DFT results

At the SevenNet-l3i5 (machine-learned potential) level, copper(II) pyroarsenate [C2] (+1% equibiaxial strain in (100)) (remark: not the ground state) shows a volume of 13.3 Å^3/atom. Experimentally, unstrained Cu2As2O7 (C2/c) has a volume of 12.40 Å³/atom (293 K, diffraction).
At the GFN1-xTB (tight binding) level, GeSi4 [C2/m] shows a volume of 22.4 Å^3/atom.